Computed values

Task: estimate the GGA-PBE result for the (100) ZrVSi₂ surface (Pmn2₁) (7.3 Å film) (remark: doubtful: it includes the strain energy of another functional's geometry).
Answer: surface energy 1.77 J/m²

Task: estimate the MACE-MPA-0 (machine-learned potential) result for MnFeNi (P3m1).
Answer: shear modulus (Hill average) 74.09 GPa, Young's modulus (Hill average) 186.5 GPa, elastic constant C11 245.1 GPa, elastic constant C12 84.88 GPa, elastic constant C13 49.31 GPa and elastic constant C33 302.7 GPa
Experiment gives MnFeNi (alloy, Fm-3m) a shear modulus of 76.1 GPa (293 K).

Task: estimate the DFT-LDA result for Sn₅SiGe₆ (P3m1).
Answer: calculated gap between filled and empty levels 0.000 eV

Task: estimate the GLLB-SC result for zinc sulphide (P4₂/mnm).
Answer: calculated smallest direct gap 3.877 eV
Measurements on ZnS (zincblende, F-43m) find a band gap of 3.7 eV (300 K).

Task: estimate the GGA-PBE result for the (112̄0) ScNb surface (P6̄m2) (9.2 Å film).
Answer: work function 3.10 eV

Q: What does GGA-PBE give for the (100) TiNiGe₂ surface (Pmn2₁) (9.8 Å film)?
A: The density of states within about 0.2 eV of the Fermi level is 0.574 states/eV per atom.

Task: estimate the SevenNet-l3i5 (machine-learned potential) result for S_I in CsBa₂PI₂ (P6̄m2) (1 in 8).
Answer: substitution energy 0.74 eV

Q: What does r2SCAN meta-GGA give for the (11-20) surface of NaLiCl2 (R-3m) (5.6 Å film)?
A: The ionization energy is 6.49 eV.

Task: estimate the rev-vdW-DF2 result for a neutral I-on-Br antisite in NiBrI (R3m) (24-atom cell).
Answer: calculated gap between filled and empty levels 0.105 eV

Task: estimate the PET-OMAD-S (machine-learned potential) result for the (110) chalcopyrite copper aluminum ditelluride surface (6.5 Å film).
Answer: surface energy 0.32 J/m²

Q: What does HSE06@PBE give for a nanosheet of InGaSe₂ (R3m) (4 layers) (remark: doubtful)?
A: The ionization energy is 5.35 eV.

Q: What does r2SCAN meta-GGA give for NaCrSe2 (R-3m)?
A: The volume is 20.7 Å³ per atom.
In experiments on NaCrSe2 (R-3m), the volume is 20.50 Å³/atom (300 K, diffraction).